Simulation summary

1. ZrTi<sub>3</sub>Si<sub>4</sub> (space group #6), (001)-plane biaxial strain: +3.6%: DFT (PBEsol) volume 15.9 Å³ per atom
2. HfPtS<sub>2</sub>Se<sub>2</sub> (space group #6), -1% [010] uniaxial strain: PBE+D3(BJ) theoretical smallest direct gap 0.649 eV
3. HfZrRe<sub>2</sub>Si<sub>2</sub> (space group #189): SevenNet-0 (machine-learned potential) volume 16.1 Å³ per atom
4. Ga<sub>2</sub>S<sub>2</sub>Te (space group #139), constrained to the In<sub>2</sub>S<sub>2</sub>Te lattice: PBE+D3(BJ) density of states within about 0.2 eV of the Fermi level 0.877 states/eV per atom
5. hcp germanium: DFT (LDA) density of states within about 0.2 eV of the Fermi level 0.419 states/eV per atom
6. ordered In0.5Al0.5GaO3 (space group R3), +3% [1-100] uniaxial strain: GLLB-SC mean electron effective mass 0.28 electron masses
7. indium triphosphide (space group #166), P = 2 GPa: DFT (PBE) lattice constant a 7.469 Å, lattice constant c 9.918 Å, density 4.319 g/cm³, mean distance to the nearest neighbour 2.324 Å, mean distance from the In site to its 6 nearest neighbours 2.772 Å [measured: InP3 (R-3m) at ambient pressure: a = 7.449, c = 9.885 Å]
8. MoSiC<sub>2</sub> (space group #115), (001)-plane biaxial strain: +2%: DFT (PBE) density of states within about 0.2 eV of the Fermi level 0.692 states/eV per atom, mean Fermi velocity 3.770 10⁵ m/s, energy relative to the unstrained cell 7.623 meV/atom, mean in-plane stress, positive in tension 5.075 GPa
9. MgS2 (space group R-3m), started as C2/m: DFT (r2SCAN) volume 20.5 Å³ per atom
10. spinel zinc manganite: DFT (PBEsol) formation energy -1.65 eV per atom [measured: formation enthalpy = -1337 kJ/mol, or -1.9796 eV/atom (hetaerolite, 298.15 K)]
11. Ga<sub>2</sub>BiSbSe<sub>3</sub>Te<sub>3</sub>, 2D form: DFT (r2SCAN) (remark: doubtful) electron affinity 4.64 eV
12. NbSi<sub>5</sub>C<sub>6</sub> (space group #156): GFN1-xTB (tight binding) density of states within about 0.4 eV of the Fermi level 0.289 states/eV per atom, shear modulus (Hill average) 101.0 GPa, Young's modulus (Hill average) 255.7 GPa, elastic constant C11 349.9 GPa, elastic constant C12 120.6 GPa, elastic constant C13 81.85 GPa
13. BTiN2Cl (space group I-4m2): PET-MAD-S 1.6 (machine-learned potential) (remark: without LO-TO splitting) highest zone-center phonon frequency 1586 cm⁻¹
14. In<sub>2</sub>SeS (space group #6): r2SCAN+rVV10 (remark: doubtful: it includes the strain energy of another functional's geometry) formation energy -0.69 eV per atom
15. CaF2-type cobalt disilicide, (001)-plane biaxial strain: +2%: DFT (PBEsol) volume 12.8 Å³ per atom [measured: unstrained CoSi2 (Fm-3m): volume = 12.87 Å³/atom (diffraction)]
16. Mo<sub>2</sub>Ti<sub>3</sub>N<sub>5</sub> (space group #139): MACE-MPA-0 (machine-learned potential) formation energy -1.17 eV per atom